Computed values

At the r2SCAN level, orthorhombic BiTa$_3$O$_9$ (Pnma) shows a computed minimum direct band gap of 3.26 eV.

According to HSE06, monoclinic ordered Ge$_{0.5}$Si$_{0.5}$S$_2$ (P2$_1$/c) has a computed minimum direct band gap of 3.69 eV and a computed fundamental gap including spin–orbit effects of 3.69 eV.

At the HSE06 level, Cu2HgSiTe2Se2 (C2) shows a computed minimum direct band gap of 0.80 eV and a computed fundamental gap including spin–orbit effects of 0.69 eV.

According to HSE06, monoclinic Ca$_2$LaTaO$_6$ (Pc) has a computed minimum direct band gap of 5.92 eV and a computed fundamental gap including spin–orbit effects of 5.72 eV.

At the HSE06 level, cubic GeSb$_4$Se$_8$ (F-43m) shows a computed minimum direct band gap of 1.33 eV and a computed fundamental gap including spin–orbit effects of 0.81 eV.

At the HSE06 level, monoclinic Hg$_2$NpO$_4$ (C2/c) shows a computed minimum direct band gap of 2.31 eV.

According to HSE06, hexagonal CuNbS$_2$ (P6$_3$/mmc) has a computed minimum direct band gap of 1.38 eV and a computed fundamental gap including spin–orbit effects of 0.43 eV.

At the HSE06 level, cubic Bi$_3$ScO$_6$ (Ia-3) shows a computed minimum direct band gap of 3.28 eV and a computed fundamental gap including spin–orbit effects of 2.95 eV.

At the HSE06 level, ZnGa2GeN4 (Pmn21) shows a computed minimum direct band gap of 3.24 eV, a computed fundamental gap including spin–orbit effects of 3.24 eV, a crystal density of 6.09 g/cm3 and a formation energy with respect to competing phases of -1 meV atom⁻¹. When ZnGa2GeN4 (alloy, P63mc) is measured, the band gap is 3.02 eV.

According to HSE06, pyrochlore erbium hafnate (remark: 4f levels left out) has a computed minimum direct band gap of 4.44 eV and a computed fundamental gap including spin–orbit effects of 4.36 eV.

According to HSE06, monoclinic tin(II) phosphite (P2$_1$/c) has a computed minimum direct band gap of 4.73 eV.

At the HSE06 level, Ga5As3Te3 (Pc) shows a computed minimum direct band gap of 0.59 eV and a computed fundamental gap including spin–orbit effects of 0.49 eV.

At the HSE06 level, monoclinic molybdenum dibromide dioxide (Cc) shows a computed minimum direct band gap of 2.21 eV.

According to HSE06, tetragonal CsCd$_4$As$_3$ (P4/mmm) has a computed minimum direct band gap of 0.84 eV.

According to r2SCAN, orthorhombic zinc orthoarsenite (Pbam) has a computed minimum direct band gap of 3.90 eV.

According to HSE06, hexagonal perovskite Ba$_5$Nb$_4$O$_{15}$ has a computed minimum direct band gap of 4.16 eV. As measured, Ba5Nb4O15 (P-3m1) has a smallest direct gap of 3.9 eV (powder, diffuse reflectance).